DFT results

compound  symmetry  theory  result  expt.
FrVCl3  P6_3/mmc, No. 194  r2SCAN+U+rVV10  largest spin moment within a sphere 2.44 μB; best other order less best altermagnet -0.3 meV per magnetic atom  -
NpPd2Ge2  I4/mmm, No. 139  r2SCAN  largest spin moment within a sphere 3.84 μB  -
TiVCu4Al2  P4/mmm  r2SCAN  largest spin moment within a sphere 2.01 μB  -
NaCmBr4  P-1, No. 2  r2SCAN+rVV10  largest spin moment within a sphere 6.73 μB  -
Zr2TiNb  P4/mmm  r2SCAN  largest spin moment within a sphere 1.41 μB  -
MgFeSb  P4/nmm, No. 129  r2SCAN  largest spin moment within a sphere 2.96 μB  -
Na2NpS3  C2/m, No. 12  r2SCAN  largest spin moment within a sphere 2.94 μB  -
SrMnGe  P4/nmm  r2SCAN+rVV10  largest spin moment within a sphere 4.00 μB  ordered moment 3.29 μB (for Mn, at a low temperature, by neutron diffraction)